When GaAlSb2 in P3m1 is calculated with DFT (PBE), the atomic volume is 30.0 Å^3/atom.

We ran rev-vdW-DF2 on AlB2P3 in Cmcm and found that its atomic volume is 17.4 Å^3/atom.

Measurements on Ni2MnSn (Fm-3m) find a volume of 13.85 Å³/atom (diffraction). When Heusler Ni2MnSn in Fm-3m is calculated with AM05, the atomic volume is 13.4 Å^3/atom.

We ran DFT-LDA on Ge2As2Te5 in P-3m1 and found that its atomic volume is 25.7 Å^3/atom.

We ran DFT (PBEsol) on HfWN2 in P-3m1 (-0.5% biaxial strain in the (10-10) plane) and found that its atomic volume is 10.6 Å^3/atom.

We ran DFT (PBEsol) on cubic perovskite BaMoO3 and found that its atomic volume is 13.0 Å^3/atom.

When Co5Cu in P-3m1 (+0.8% biaxial strain in the (0001) plane) is calculated with DFT (PBE), the atomic volume is 11.2 Å^3/atom.

When Au2Bi2PNCl2 in R3m (at 1.5 GPa) is calculated with rVV10, the atomic volume is 24.0 Å^3/atom.

In experiments on ZrC (Fm-3m), the volume is 12.98 Å³/atom (298 K, diffraction). When zincblende zirconium monocarbide in F-43m is calculated with DFT (PBEsol), the atomic volume is 16.0 Å^3/atom.

We ran DFT-LDA on ScPb2SbO6 in Imm2 (-2.4% biaxial strain in the (100) plane) and found that its atomic volume is 12.8 Å^3/atom.

We ran PBE+D4 on GaBNP in P-6m2 (+1.2% biaxial strain in the (0001) plane) and found that its atomic volume is 14.9 Å^3/atom.

When W2Ru2GeSi7 in Pm is calculated with DFT (PBE), the atomic volume is 13.8 Å^3/atom.

When unstrained KMgSb (P4/nmm) is measured, the volume is 31.65 Å³/atom (diffraction). We ran DFT (PBE) on KMgSb in P4/nmm (-1% biaxial strain in the (001) plane) and found that its atomic volume is 32.2 Å^3/atom.

When Ga5AlAs6 in Cm is calculated with DFT (PBE), the atomic volume is 23.9 Å^3/atom.

We ran Stillinger-Weber (force field) on Zn2SSe in P3m1 (+0.8% biaxial strain in the (0001) plane) and found that its atomic volume is 21.5 Å^3/atom.

Experimentally, unstrained CdAs2O6 (P-31m) has a volume of 10.91 Å³/atom (293 K, diffraction). We ran PET-MAD-S 1.6+D3(BJ) (machine-learned potential) on CdAs2O6 in P-31m (+1.5% biaxial strain in the (0001) plane) and found that its atomic volume is 11.1 Å^3/atom.

We ran PBEsol+SOC on KLaSn2O6 in P4/mmm and found that its atomic volume is 13.4 Å^3/atom.

When ScB5N6 in P3m1 is calculated with DFT (PBE), the atomic volume is 7.1 Å^3/atom.

We ran MACE-MPA-0 (machine-learned potential) on Pb2CuHgO4 in P4/mmm and found that its atomic volume is 17.1 Å^3/atom.

We ran PET-OMat-S (machine-learned potential) on TiCoSi in P-62m (-3.6% biaxial strain in the (11-20) plane) and found that its atomic volume is 12.5 Å^3/atom.

We ran DFT (PBEsol) on Co4InBi in P-6m2 and found that its atomic volume is 14.0 Å^3/atom.

In the lab, Ni (Fm-3m) shows a volume of 10.94 Å³/atom (293 K, diffraction). When fcc nickel is calculated with DFT (r2SCAN), the atomic volume is 10.5 Å^3/atom.

When ScVW in Imma is calculated with PET-OMat-S (machine-learned potential), the atomic volume is 17.7 Å^3/atom.

We ran MACE-MPA-0 (machine-learned potential) on Ga5AlN6 in P3m1 (-2.4% biaxial strain in the (0001) plane) and found that its atomic volume is 11.1 Å^3/atom.

We ran PET-OMat-S (machine-learned potential) on Pt3Ni5Si4 in P3m1 (+1.5% biaxial strain in the (10-10) plane) and found that its atomic volume is 13.0 Å^3/atom.

When PZT 50/50 in P4mm (+1.6% biaxial strain in the (001) plane) is calculated with PET-OMAD-S+D3(BJ) (machine-learned potential), the atomic volume is 13.2 Å^3/atom.

We ran DFT (PBEsol) on KYAu10 in P6/mmm and found that its atomic volume is 20.2 Å^3/atom.

When In5NP3As in P1 (Cm order) is calculated with GFN1-xTB (tight binding), the atomic volume is 24.6 Å^3/atom.

When NaLi2CuO2 in I4mm is calculated with MACE-MPA-0 (machine-learned potential), the atomic volume is 12.1 Å^3/atom.

We ran PET-OMat-S (machine-learned potential) on Al5AsSb4 in R3m and found that its atomic volume is 28.9 Å^3/atom.

We ran PET-OMat-S (machine-learned potential) on MgCo2Sn2S2 in C2/m (-1.5% biaxial strain in the (001) plane) and found that its atomic volume is 17.5 Å^3/atom.

We ran PBE+D3 on LaCuNCl in R3m (at 6 GPa) and found that its atomic volume is 21.4 Å^3/atom.